Calculated properties

Formula & Symmetry & System & Theory & Remark & Result & expt. \\
\hline
triclinic ordered Ge$_{2.5}$Si$_{2.5}$C & P1 & neutral vacancy on the C sublattice (V$_{C}$) (next to 1 Ge and 3 Si), pure-element reservoirs, 24-atom supercell & r²SCAN+SOC & doubtful: it includes the strain energy of another functional's geometry & E$_{form}$ -0.53 eV & - \\
monoclinic ordered GaSe$_{0.5}$S$_{0.5}$ & Cm & - & rVV10 & - & bulk modulus B$_{0}$ 33 GPa & - \\
CuCNS & P63mc & In substituting for Cu, 1 in 18 & r²SCAN0 & - & computed max. energy gap near E$_{F}$ 4.100 eV; computed energy separation between the highest filled and lowest empty states 4.100 eV & undoped CuCNS (P63mc): band gap = 3.6 eV \\
Rb2OsF2Cl4 & C2/m & neutral F vacancy, 36-atom cell & DFT-HSE06 & - & computed max. energy gap near E$_{F}$ 1.524 eV; computed energy separation between the highest filled and lowest empty states 1.524 eV; total spin magnetic moment of the cell 7 μ_B; largest atomic spin magnetic moment 1.178 μ_B & - \\
orthorhombic GaAlBN$_{3}$ & Cmc2$_{1}$ & neutral N interstitial (N$_{i}$), 24 atoms per supercell & DFT-HSE06 & - & computed max. energy gap near E$_{F}$ 2.380 eV; computed energy separation between the highest filled and lowest empty states 1.919 eV; total spin magnetic moment of the cell 1 μ_B; largest atomic spin magnetic moment 0.243 μ_B & - \\
tetragonal LaTiAlGe$_{2}$ & I$\bar{4}$m2 & - & DFT-r2SCAN & - & unit-cell edge length a 4.111 Å; length of lattice vector c 12.03 Å & - \\
orthorhombic Mg$_{4}$Zn$_{3}$O$_{7}$ & Imm2 & - & MACE-MPA-0+D3(BJ) (machine-learned potential) & - & ΔE$_{f}$ -2.34 eV per atom & - \\
CdZn2Se3 & - & neutral Zn-on-Cd antisite in a sheet, 36-atom cell, from the pure elements & DFT-PBEsol & - & E$_{form}$ -0.33 eV & - \\
tetragonal HfZrNb$_{2}$Sn$_{2}$ & I4mm & - & PET-OMat-S (machine-learned potential) & - & Hill-averaged shear modulus G$_{H}$ 37.55 GPa; Hill-averaged Young's modulus 102.2 GPa; elastic modulus C$_{11}$ 141.4 GPa; elastic modulus C$_{12}$ 123.2 GPa; elastic modulus C$_{13}$ 89.04 GPa; elastic modulus C$_{33}$ 229.7 GPa & - \\
orthorhombic ordered Sc$_{0.5}$In$_{0.5}$N & Pmma & As-for-N substitution (As$_{N}$) (next to 5 In and 1 Sc), site fraction 1/16 & DFT-PBEsol & - & energy of substitution 3.15 eV & - \\
trigonal ordered Hf$_{0.375}$Zr$_{0.625}$N & P3m1 & Ta-for-Zr substitution (Ta$_{Zr}$) (site 2 of 5), 6.67% Ta-doped & DFT-r2SCAN & - & DOS near E$_{F}$ (about ±0.4 eV) 0.258 states/eV per atom & - \\
orthorhombic ordered PbS$_{0.8}$Te$_{0.2}$ & Immm & (0 0 1) face, 10.6 Å thick & DFT-r2SCAN & - & ionisation energy 4.42 eV & - \\
tetragonal TiNb$_{2}$Ru$_{6}$Al$_{3}$ & I4/mmm & - & DFT-PBEsol & - & DOS near E$_{F}$ (about ±0.4 eV) 0.491 states/eV per atom & - \\
monoclinic Ba$_{2}$IrCuS$_{5}$O & Cm & - & DFT (LDA) & doubtful: it includes the strain energy of another functional's geometry & ΔE$_{f}$ -1.24 eV per atom & - \\
CaCu3Ir4O12 & Im-3 & Ag substituting for Cu, 1 in 6 & DFT-r2SCAN & - & energy of substitution 1.45 eV & - \\
trigonal BeZnTe$_{2}$ & P3m1 & (11$\bar{2}$0) face, 8.2 Å thick & DFT-HSE06 & - & ionisation energy 5.90 eV & - \\
Pb4S2SeTe & R-3m & (10-10) surface, 5.0 Å film & AM05 & - & computed direct band gap 0.882 eV & - \\
tetragonal yttrium tetraboride (YB$_{4}$) & P4/mbm & Ta-for-Y substitution (Ta$_{Y}$), site fraction 1/8 & DFT-PBEsol & - & energy of substitution 3.77 eV & - \\
rhombohedral Ga$_{7}$Te$_{10}$ & R32 & - & DFT-r2SCAN & - & ΔE$_{f}$ -0.41 eV per atom & formation enthalpy = -958 kJ/mol (relying on a tabulated enthalpy of Ga₂Te₃, at 298 K, by the electromotive force method) \\
rhombohedral Mg$_{4}$Ta$_{3}$TiN$_{8}$ & R$\bar{3}$m & - & r²SCAN+SOC & - & DOS near E$_{F}$ (about ±0.4 eV) 0.273 states/eV per atom & - \\
monoclinic Pd$_{8}$Al$_{2}$Sb & C2/m & - & DFT-HSE06 & doubtful: it includes the strain energy of another functional's geometry & ΔE$_{f}$ -0.78 eV per atom & - \\
monoclinic Ta$_{5}$Mo & C2/m & - & DFT (LDA) & - & DOS near E$_{F}$ (about ±0.2 eV) 1.135 states/eV per atom & - \\
cubic TaMo$_{15}$ & Pm$\bar{3}$m & Nb-for-Mo substitution (Nb$_{Mo}$) (site 2 of 4), site fraction 1/30 & DFT-r2SCAN & - & DOS near E$_{F}$ (about ±0.4 eV) 0.523 states/eV per atom & - \\
HfTi2Sb & Cmcm & - & DFT-PBEsol & - & bulk modulus B$_{0}$ 126 GPa & - \\
tetragonal Sc$_{3}$Ru$_{2}$Cu & P4/mmm & (1 1 0) face, 9.1 Å thick & DFT-r2SCAN & - & mean NN distance 2.679 Å; separation of the film's two opposite outermost atomic planes 6.903 Å; shortest interatomic distance d$_{min}$ 2.611 Å & - \\
trigonal Al$_{2}$Si$_{2}$P$_{3}$Br$_{3}$ & P31m & free-standing 2D crystal, 1-layer-thick film & evGW0@r²SCAN & - & computed direct band gap 4.503 eV & - \\
BiGaO3 & Pmc21 & (010) surface, 11.8 Å film & r²SCAN+rVV10 & - & electron affinity χ 3.70 eV & - \\
triclinic Ba$_{2}$SnTe$_{3}$ & P$\bar{1}$ & - & DSH & - & computed max. energy gap near E$_{F}$ 2.520 eV; computed energy separation between the highest filled and lowest empty states 2.520 eV & - \\
rhombohedral LiFePb$_{2}$O$_{6}$ & R3 & - & TPSS & - & DOS near E$_{F}$ (about ±0.4 eV) 0.286 states/eV per atom; spin polarisation of the electronic states near the Fermi level -70.48 %; largest atomic spin magnetic moment 1.291 μ_B & - \\
trigonal Ag$_{4}$CuIn & P3m1 & (11$\bar{2}$0) face, 7.3 Å thick & DFT-HSE06 & doubtful: it includes the strain energy of another functional's geometry & specific surface energy 0.68 J/m2 & - \\
monoclinic TlCdFBr$_{2}$ & P2$_{1}$/m & free-standing 2D crystal, N = 2 layers & DFT (LDA) & - & ionisation energy 6.49 eV & - \\
orthorhombic Mg$_{3}$ZnSeS$_{2}$Te & Pmm2 & - & DFT-HSE06 & - & volume per atom 25.1 A^3/atom & - \\